Simulation summary

| compound | symmetry | case | theory | energy of formation [eV per atom] | experiment |
|---|---|---|---|---|---|
| B20 PtGa | - | - | DFT (r2SCAN) | -0.67 | formation enthalpy -114.6 kJ/mol (298 K, direct synthesis calorimetry) |
| RbHCl₂ | I4/mcm | - | r2SCAN+rVV10 | -1.50 | - |
| K₂ZnSnTe₄ | I4̄2m | - | DFT (r2SCAN) | -0.78 | - |
| cubic distrontium silicide | - | - | r2SCAN+rVV10 | -0.46 | Sr2Si (Pnma): formation enthalpy -119.1 kJ/mol (powder, 298 K, Knudsen effusion mass spectrometry and weight loss) |
| Ba3LaIn4 | P4/mmm | - | DFT (r2SCAN) | -0.55 | - |
| BaGd₂PtO₅ | P4/mbm | - | DFT (r2SCAN) | -2.91 | - |
| Ni2SiO4 | Pnma | - | r2SCAN+U | -2.05 | formation enthalpy -334.35 kcal/mol (298 K) |
| BiCu₁₆Al₁₅Se₁₆S₁₆ | C2 | - | r2SCANh | -0.86 | - |
| CaPtGe2 | Immm | - | DFT (r2SCAN) | -0.79 | - |
| La₃AuCl₃ | I4₁32 | - | r2SCAN+rVV10 | -1.85 | - |
| V₂₀Si₃C₈Cl | P422 | no spin | DFT (r2SCAN) | -0.51 | - |
| ordered CdSe₀.₂₅S₀.₇₅ | P4̄3m | - | r2SCAN+rVV10 | -0.77 | - |
| Ga₂TeSe₂ | Cc | - | DFT (r2SCAN) | -0.58 | - |
| CoRh₃Al₁₀ | P6₃/mmc | - | DFT (r2SCAN) | -0.72 | - |
| TbFe₈Al₄ | I4/mmm | - | DFT (r2SCAN) | -0.18 | - |
| KAuHg₃ | Cmcm | - | DFT (r2SCAN) | -0.22 | - |